DFT results

| formula | space group | case | method | remark | result | measured |
|---|---|---|---|---|---|---|
| O9 Ta2 Zn4 | P-3c1, No. 165 | - | HSE06@PBE | - | theoretical bandgap energy 5.03 eV | - |
| Cu2 Pt1 | P-3m1, No. 164 | +1.5% equibiaxial strain in (0001) | revPBE | - | near-Fermi-level density of states (DOS, window half-width ≈ 0.2 eV) 0.398 states/eV per atom; Fermi-surface average of v_F 7.677 10⁵ m/s; energy difference ΔE with respect to the unstrained lattice 5.565 meV atom⁻¹; mean in-plane normal stress in the tension-positive convention 4.112 GPa | - |
| Al1 F3 | Pm-3m, No. 221 | -3% equibiaxial strain in (001) | r2SCAN | - | theoretical minimum direct band gap 9.749 eV | unstrained Al1 F3 (R-3c): band gap = 11.0 eV (approximate value) |
| SnSe2 | - | sheet, +1.2% uniaxial strain in its plane, at right angles to a shortest lattice vector | HSE06@PBE | - | theoretical bandgap energy 1.35 eV | - |
| Hf1 O5 W1 | Pmc2_1, No. 26 | - | LDA | doubtful: it includes the strain energy of another functional's geometry | formation enthalpy -2.79 eV/atom | - |
| Mo1 S1 Se1 | P-6m2, No. 187 | - | PBE+D3(BJ) | doubtful | ε_s 14.1 | - |
| ordered ZrGe0.5Si0.5O4 | I-4, No. 82 | +1.2% uniaxial deformation along [110] | PW91 | - | volume per atom 10.5 A^3/atom | - |
| Sn1 Ti2 | P6_3/mmc, No. 194 | +1% biaxial strain in (0001), no Poisson relaxation | PBE | doubtful | near-Fermi-level density of states (DOS, window half-width ≈ 0.2 eV) 0.621 states/eV per atom | - |
| NiAs-type CrSb | - | AFM, alternating (10-10) planes | PBE | - | D_calc 7.045 g/cm^3; average nearest-neighbor distance 2.736 Å | CrSb (hexagonal, P63/mmc): density = 7.08 g/cm³ |
| Hf1 N3 Ru1 Zr1 | P2_1/m, No. 11 | - | PET-OMat-S (machine-learned potential) | - | frequency of the lowest Γ-point optical mode (negative values denote imaginary frequencies) -44.77 cm⁻¹ | - |
| Ge3 Pd6 Si3 Ti1 | P3m1, No. 156 | - | MACE-MPA-0 (machine-learned potential) | not the ground state | formation enthalpy -0.32 eV/atom | - |
| thortveitite-type In2Ge2O7 | C2/m, No. 12 | - | PET-OMat-S (machine-learned potential) | - | volume per atom 13.5 A^3/atom | volume = 12.54 Å³/atom (diffraction) |
| ordered MoS0.5Te1.5 | Imm2, No. 44 | -0.5% equibiaxial strain in (010) | optB88-vdW | - | m_h* (harmonic average over directions) 1.016 m_e; energy difference ΔE with respect to the unstrained lattice 0.655 meV atom⁻¹; mean in-plane normal stress in the tension-positive convention -0.828 GPa | - |
| TiPdAlAs | Pmn21 | +1.6% uniaxial strain along [010] | PBE | - | a 3.567 Å; b 5.917 Å; c 6.515 Å; D_calc 6.187 g/cm^3; average nearest-neighbor distance 2.552 Å; min. As–1NN distance 2.564 Å | - |
| Ga1 In1 O3 | Cm, No. 8 | - | PET-OMAD-S (machine-learned potential) | - | volume per atom 12.0 A^3/atom | Ga1 In1 O3 (P63/mmc): volume = 11.42 Å³/atom (diffraction) |
| Au1 In1 Li2 | F-43m, No. 216 | pressure: 5 GPa | r²SCAN+SOC | without LO-TO splitting | maximum zone-center phonon frequency (no LO-TO splitting) 386 cm⁻¹ | - |
| C1 N5 Nb5 Zr1 | P3m1, No. 156 | +3% uniaxial deformation along [11-20] | PET-OMat-S (machine-learned potential) | - | energy difference ΔE with respect to the unstrained lattice 12.11 meV atom⁻¹; axial stress under uniaxial loading (tensile positive) 11.71 GPa | - |
| high quartz (SiO2) | - | -1.2% equibiaxial strain in (10-10) | PET-OMat-S (machine-learned potential) | - | energy difference ΔE with respect to the unstrained lattice 2.682 meV atom⁻¹; mean in-plane normal stress in the tension-positive convention -2.529 GPa | - |
| ordered In0.75Al0.25N | Pm, No. 6 | -2% uniaxial deformation along [100] | mBJ | - | average electron effective mass 0.18 m_e | - |
| CsCl-type MgPd | Pm-3m | - | r2SCAN | - | D_calc 6.915 g/cm^3; average nearest-neighbor distance 2.732 Å; a 3.155 Å; avg. NN distance at the Pd site (8 neighbors) 2.732 Å | a = 3.16 Å (diffraction) |
| Be3InPBi2 | P-6m2 | - | MACE-MPA-0 (machine-learned potential) | doubtful: it relaxed to a cell whose proportions differ from the given one's by over 8%; without LO-TO splitting | maximum zone-center phonon frequency (no LO-TO splitting) 493 cm⁻¹ | - |
| TaNbN2 | Pm | - | r2SCAN | - | min. Nb–1NN distance 2.173 Å; longest Nb bond length in the first coordination shell 2.184 Å | - |
| Fe1 Ni1 | R-3m, No. 166 | +1.6% equibiaxial strain in (0001) | PBE | - | near-Fermi-level density of states (DOS, window half-width ≈ 0.2 eV) 0.986 states/eV per atom; Fermi-surface average of v_F 3.247 10⁵ m/s; spin polarisation near the Fermi level -66.83 %; highest spin magnetic moment among all atomic sites 2.612 Bohr magnetons; mean in-plane normal stress in the tension-positive convention 5.401 GPa | unstrained Fe0.5Ni0.5 (alloy, Fm-3m): ordered moment = 2.6 μB (for Fe, neutron diffraction and magnetometry) |
| ilmenite FeTiO3 | - | - | PBE | - | magnetic moment 0.80 μB per atom | - |